First-principles data

According to DFT (r2SCAN), monoclinic ScB$_{3}$O$_{6}$ (space group #5) has a crystallographic density D$_{x}$ of 2.51 g/cc and a cohesion energy of 6.84 eV per atom.
According to DFT (r2SCAN), monoclinic K$_{2}$Cu$_{2}$HfSe$_{4}$(11$\bar{1}$) (space group #12) (remark: perhaps lowered by a distortion) has a surface energy per unit area of 0.34 J/m^2.
At the the study of doping limits (r2SCAN+rVV10, against HSE06's band edges) level, Na2ZnGeO4 (space group Pc) shows a CBM energy minus n-type Fermi-level pinning energy of -0.173 eV and an E$_{F}$ − E$_{V}$ at the p-type doping limit of 1.58 eV.
At the DFT (r2SCAN) level, the (001) surface of Fe2GeSi (space group P4/mmm) (no spin) shows a surface energy per unit area of 1.36 J/m^2.
As measured, YCo3B2 (P6/mmm) has a band gap of 0 eV (a metal, no gap). At the DFT (r2SCAN) level, YCo3B2 (space group P6/mmm) shows a theoretical band gap of 0.00 eV.
According to DFT (r2SCAN), ZrRhSb (space group F-43m) has a compression modulus of 149 GPa.
At the r2SCAN+rVV10 level, delafossite YCuO2 (space group R-3m) shows a formation energy from the elements of -2.61 eV per atom.
Experiment gives Gd4Si3S12 (P21/c) a volume of 22.93 Å³/atom (diffraction). According to DFT (r2SCAN), Gd4Si3S12 (space group P21/c) has a V/N of 23.5 Å^3/atom.
At the DFT (r2SCAN) level, Sc2O2S (space group P63/mmc) shows a net spin moment of 0.00 μB per atom.
At the DFT (r2SCAN) level, the (130) surface of PtAuAsS2 (space group Cmc21) shows an E$_{vac}$ − E$_{F}$ of 5.57 eV.
According to hybrid DFT (HSE06), tetragonal Ba$_{3}$Zr$_{2}$O$_{7}$ (space group #139) has a formation energy from the elements of -3.29 eV per atom.
According to DFT (PBEsol), orthorhombic MgGa$_{2}$SiN$_{4}$(110) (space group #31) has a surface energy per unit area of 1.71 J/m^2.
At the DFT (r2SCAN) level, the (110) surface of CrMn8Ni9Al18 (space group C2/m) shows a surface energy per unit area of 1.93 J/m^2.
According to r2SCAN+rVV10, LiSmSe2 (space group I4_1/amd) has a crystallographic density D$_{x}$ of 5.43 g/cc and a formation energy ΔE$_{cp}$ relative to the most competing phases of 14 meV atom⁻¹.
According to DFT (r2SCAN), the (10-10) surface of ReB2-type WB2 (space group P63/mmc) has a surface energy per unit area of 3.32 J/m^2.
According to r2SCAN+rVV10, rhombohedral SnSiO$_{3}$ (space group #148) has a compression modulus of 54 GPa.
According to BEEF-vdW, on RPBE's structures, hexagonal ScAl$_{2}$B$_{6}$(0001) (space group #191) (slab: large) has an adsorption energy ΔE_O calculated with the BEEF-vdW functional of -1.07 eV.
According to DFT (r2SCAN), hexagonal LaPt$_{2}$B (space group #180) has a crystallographic density D$_{x}$ of 12.62 g/cc, a formation energy ΔE$_{cp}$ relative to the most competing phases of -14 meV atom⁻¹, a cohesion energy of 6.38 eV per atom and a total density of states (TDOS) at E$_{F}$ of 0.26 per eV per atom.
According to DFT (r2SCAN), monoclinic Sr$_{5}$Ti$_{2}$N$_{6}$ (space group #15) has a formation energy from the elements of -1.27 eV per atom.
At the the study of a defect in HSE06 (with r2SCAN's lattice and size correction) level, a Sc antisite on the Ti site in orthorhombic Sc$_{2}$TiO$_{5}$ (space group #36) shows a HSE06 donor charge transition level below the conduction band minimum of 4.07 eV, a HSE06 acceptor ionisation energy of the defect, measured from the top of the valence band of 0.96 eV and a HSE06-calculated depth ΔE of the deepest defect level from the closer of E$_{c}$ and E$_{v}$ of 0.96 eV.
According to G0W0 with spin-orbit coupling, BiIn8Ga16Al7O48 (space group C2) has a theoretical band gap of 3.42 eV.
According to r2SCAN+rVV10, tetragonal SrLaBi (space group #139) has a formation energy from the elements of -0.94 eV per atom.
At the r2SCAN+rVV10 level, O3-NaCrO$_{2}$ shows a V/N of 10.0 Å^3/atom.
At the DFT (r2SCAN) level, interstitial F in HfTi2C3 (space group Immm) shows a change in total magnetic moment of the cell on adding one F atom of 0.00 Bohr magnetons.